Computed values

formula	symmetry	case	expt.	functional	remark	result
Fe5ZrB2	Immm, no. 71	treated as non-magnetic	-	TM	doubtful: it includes the strain energy of another functional's geometry	energy relative to the ferromagnetic start 320.3 meV per Fe atom
Fe10Mg2As3P	C2, no. 5	-	-	MACE-MPA-0 (machine-learned potential)	doubtful: it relaxed to a cell whose proportions differ from the given one's by over 8%; without LO-TO splitting	highest zone-center phonon frequency 290 cm⁻¹
NaSc2NbO6	R3	-	-	MACE-MPA-0 (machine-learned potential)	-	volume 13 Å³ per atom
Al7Co5	Amm2, no. 38	+1.5% shear, axes [100] and [010]	-	MEAM (force field)	-	energy relative to the unstrained cell 1.046 meV/atom; shear stress 1.711 GPa
Ru2LuBP	Cmcm, no. 63	-	-	HSE06	-	computed band gap 0.0 eV
Zn5Au	P-62m, no. 189	-	-	RPA@r²SCAN	-	formation energy -0.1 eV per atom
Na3KI4	Cmmm, no. 65	-	-	r2SCAN	-	formation energy -1.6 eV per atom
W2TaHfO8	C2/m, no. 12	-	-	LDA	-	computed band gap 0.0 eV
chalcopyrite silver aluminum selenide	-	[110] axis strained uniaxially by +0.8%	unstrained AgAlSe2 (I-42d): band gap 2.7 eV (powder, diffuse reflectance)	r²SCAN0	-	computed band gap 3.3 eV
Sc5Co4Ge	P4/mmm	-	-	HSE06	-	formation energy -0.6 eV per atom
Pt2Ni	Cmmm, no. 65	-	-	LDA (VWN)	-	net magnetic moment 0.3 μB per atom
Ni5Mn4	I4/mmm, no. 139	biaxial ε∥ = +3%, (001) plane	-	PBEsol	not the ground state	lattice constant a 7.698 Å; lattice constant c 3.470 Å; density 8.288 g/cm³; mean distance to the nearest neighbour 2.470 Å; shortest distance from Ni to its first shell of neighbours 2.468 Å; longest distance from Ni to its first shell of neighbours 2.581 Å
Zr4NO	I4_1md, no. 109	[001] axis strained uniaxially by -2%	-	r2SCAN	-	lattice constant a 7.684 Å; lattice constant c 6.460 Å; density 6.877 g/cm³; mean distance to the nearest neighbour 2.247 Å; shortest distance from N to its first shell of neighbours 2.245 Å; longest distance from N to its first shell of neighbours 2.260 Å
Co2Mo	I4_1/amd, no. 141	-	-	PET-OMat-S (machine-learned potential)	-	volume 12 Å³ per atom
MoSrS3	Pm-3m, no. 221	pressure: 6 GPa	-	BEEF-vdW	-	density of states within about 0.2 eV of the Fermi level 0.507 states/eV per atom
Pt6IrFe	I4/mmm, no. 139	biaxial ε∥ = +2%, (001) plane	-	r2SCAN	-	density of states within about 0.2 eV of the Fermi level 0.784 states/eV per atom; spin polarisation near the Fermi level 11.47 %; largest spin moment on one atom 3.509 μB; energy relative to the unstrained cell 12.89 meV/atom; mean in-plane stress, positive in tension 6.553 GPa
HgCu2SiSeS2Te	Cm, no. 8	[001] axis strained uniaxially by +3%	-	PBEsol	-	volume 22 Å³ per atom
CuHf6Te2	P-62m, no. 189	-	-	LDA	-	density of states within about 0.2 eV of the Fermi level 0.467 states/eV per atom
Al3In2N3P2	R3m, no. 160	[0001] axis strained uniaxially by +3%	-	r2SCAN	-	density of states within about 0.2 eV of the Fermi level 0.080 states/eV per atom; energy relative to the unstrained cell 10.21 meV/atom; uniaxial stress, positive in tension 6.995 GPa
Y2SO6	I-42m	-	-	GW (G₀W₀@r²SCAN)	-	computed smallest direct gap 7.763 eV
CoTiGe	P-62m, no. 189	pressure: 2.5 GPa	-	PBEsol	-	reflectance at 589 nm 55.89 %; refractive index at 589 nm 3.563; extinction coefficient at 589 nm 3.389; refractive index at 193 nm 1.770; extinction coefficient at 193 nm 1.985
Sn4SSe3	C2/m	-2.4% uniaxial strain along [001]	unstrained Sn4SSe3 (alloy, Pnma): band gap 0.99 eV (77 K)	HSE06	-	computed band gap 0.0 eV
CsIBr6	C2/m, no. 12	-	-	LAK	doubtful: it includes the strain energy of another functional's geometry	energy relative to the P-1 structure 38.55 meV/atom
Al2Co3Ta	P4/mmm, no. 123	-	-	HSE06	-	density of states within about 0.2 eV of the Fermi level 0.311 states/eV per atom